| compound | space group | case | lab value | method | remark | result |
|---|---|---|---|---|---|---|
| cubic YAgCuSn | F-43m, no. 216 | at the lattice parameters of YAgCuPb | - | DFT-PBEsol | - | electronic DOS in a window of about ±0.2 eV centered on the Fermi energy 0.343 states/eV per atom |
| Cr6O | P-31m | - | - | DFT (LDA) | doubtful: it includes the strain energy of another functional's geometry | formation enthalpy -0.2 eV atom⁻¹ |
| tetragonal U3Si2C2 | I4/mmm, no. 139 | - | - | DFT-PBEsol | doubtful | largest atomic spin magnetic moment 1.226 Bohr magnetons |
| NaCl-type InSb | - | - | InSb (F-43m): highest zone-centre phonon = 184.8 cm⁻¹ | DFT (LDA) | without LO-TO splitting | top zone-centre optical mode 112 cm^-1 |
| Ga4Al4Se7S | P3m1 | at 1.5 GPa | - | HSE06+D3 | - | volume 23 A^3/atom |
| UWB4 | Cmmm | +3% biaxial strain in the (001) plane, other dimensions held | - | DFT (r2SCAN) | doubtful | magnetic moment per atom 0.3 Bohr magnetons per atom |
| monoclinic FeNi4Cu2 | C2/m, no. 12 | - | - | DFT-PBEsol | - | magnetic moment per atom 0.7 Bohr magnetons per atom |
| orthorhombic YAlGeO5 | Pbam, no. 55 | +1.5% (010) biaxial strain | - | DFT (r2SCAN) | doubtful | harmonic mean of the directional hole effective masses 3.559 m_e |
| tetragonal AuCu2Ag | I-4m2, no. 119 | - | - | r2SCAN+SOC | - | volume 14 A^3/atom |
| tetragonal CrCuAl | I4mm, no. 107 | - | - | DFT (r2SCAN) | not the ground state; doubtful | elastic stiffness coefficient c44 118.8 GPa |
| trigonal FeSb2O6 | P-31m, no. 162 | - | - | DFT-PBEsol | - | magnetic moment per atom 0.5 Bohr magnetons per atom |
| tetragonal Ba2ZnF6 | I4/mmm, no. 139 | -2% (110) biaxial strain | - | DFT-PBEsol | - | conduction-band effective mass 0.56 m_e |
| rhombohedral VSnO2 | R-3m, no. 166 | - | - | DFT (LDA) | - | magnetic moment per atom 0.5 Bohr magnetons per atom |
| triclinic MgGaScSe2STe | P1, no. 1 | - | - | PET-MAD-S 1.6 (machine-learned potential) | without LO-TO splitting | top zone-centre optical mode 337 cm^-1 |
| rhombohedral KBr3 | R-3m, no. 166 | - | - | DFT (LDA) | - | volume 42 A^3/atom |
| tetragonal TaMoN | P4/nmm, no. 129 | pressure: 6 GPa | - | DFT (r2SCAN) | - | electronic DOS in a window of about ±0.2 eV centered on the Fermi energy 0.252 states/eV per atom |